Calculated properties

trigonal ZnCaTe2 (space group No. 162)
functional: DFT (r2SCAN)
volume: 29 Å³ per atom

rhombohedral ordered ZnS0.8Se0.2 (space group No. 160)
functional: HSE03
volume: 21 Å³ per atom

Cr8NiPd (space group Cmmm)
functional: DFT (PBEsol)
remark: doubtful
volume: 12 Å³ per atom

Mn2FeSi (space group F-43m)
functional: hybrid DFT (HSE06)
remark: not the ground state; doubtful
volume: 14 Å³ per atom

tetragonal Co3MoTi4 (space group No. 123)
functional: PET-OMat-S (machine-learned potential)
volume: 14 Å³ per atom

orthorhombic AuTa4 (space group No. 69), -1% biaxial strain parallel to (010)
functional: DFT (PBEsol)
volume: 17 Å³ per atom

trigonal GaAgPH (space group No. 156)
functional: rMS-RPBEl
volume: 17 Å³ per atom

tetragonal Zr2N2O (space group No. 139)
functional: OFR2
volume: 18 Å³ per atom

hafnon (hafnium(IV) silicate)
functional: PET-OMat-S (machine-learned potential)
volume: 11 Å³ per atom
experiment: volume = 10.73 Å³/atom (diffraction)

In6N2AsPSb2 (space group Cm)
functional: MS1
volume: 25 Å³ per atom

BaO (space group F-43m)
functional: DFT (r2SCAN)
volume: 26 Å³ per atom

rhombohedral ordered W1.5Mo1.5Al (space group No. 155)
functional: SCAN
volume: 15 Å³ per atom

orthorhombic Swarts reagent (SbF3) (space group No. 40)
functional: MACE-MPA-0+D3(BJ) (machine-learned potential)
volume: 17 Å³ per atom
experiment: volume = 16.76 Å³/atom (diffraction)

tetragonal calcium wolframate (CaWO4) (space group No. 88), at a pressure of 12 GPa
functional: hybrid DFT (HSE06)
volume: 12 Å³ per atom
experiment: CaWO4 (I41/a) at ambient pressure: volume = 13.02 Å³/atom (298 K, diffraction)

Zr2CN (space group I41/amd)
functional: DFT (PBEsol)
volume: 12 Å³ per atom

trigonal GaCu2 (space group No. 164)
functional: DFT (PBEsol)
volume: 12 Å³ per atom

rhombohedral Pt3S5O (space group No. 146)
functional: r²SCAN+D3(BJ)
volume: 17 Å³ per atom

rhombohedral ordered In0.25Ga0.75As0.25P0.75 (space group No. 160)
functional: hybrid DFT (HSE06)
volume: 22 Å³ per atom

Zr3MoIn2C2 (space group P3m1)
functional: DFT (r2SCAN)
volume: 17 Å³ per atom

LaNiCuSi2 (space group I-4m2)
functional: TM
volume: 16 Å³ per atom

wurtzite cadmium monoxide
functional: DFT (PBEsol)
volume: 16 Å³ per atom
experiment: CdO (Fm-3m): volume = 12.94 Å³/atom (diffraction)

hexagonal moly disilicide
functional: DFT (LDA)
volume: 13 Å³ per atom
experiment: MoSi2 (I4/mmm): volume = 13.42 Å³/atom (diffraction)

tetragonal Ir2LaB2N (space group No. 139), under uniaxial strain of +1.6% in the [001] direction
functional: HSE03
volume: 13 Å³ per atom

cubic AuCu3N (space group No. 221)
functional: optB88-vdW
volume: 12 Å³ per atom

Ga3AlAsSb3 (space group Pmm2)
functional: hybrid DFT (HSE06)
volume: 27 Å³ per atom

hexagonal Au2Ba (space group No. 191)
functional: SCAN
volume: 28 Å³ per atom
experiment: volume = 27.44 Å³/atom (diffraction)

tetragonal SnCu2MgTe4 (space group No. 121)
functional: PET-OMAD-S (machine-learned potential)
volume: 29 Å³ per atom

tetragonal NiPt2Ru3 (space group No. 123), -0.75% biaxial strain parallel to (100)
functional: mBEEF
volume: 13 Å³ per atom

tetragonal NiVTi2 (space group No. 123)
functional: vdW-DF-cx
volume: 14 Å³ per atom

monoclinic ordered Cd0.75Zn0.25Se (space group No. 8)
functional: PBEsol+U
volume: 27 Å³ per atom

cubic AgMg2Sb (space group No. 225)
functional: DFT (PBEsol)
volume: 21 Å³ per atom

Cd2Sn2As2BiSb (space group C2), -1.2% uniaxial strain along [100]
functional: hybrid DFT (HSE06)
volume: 32 Å³ per atom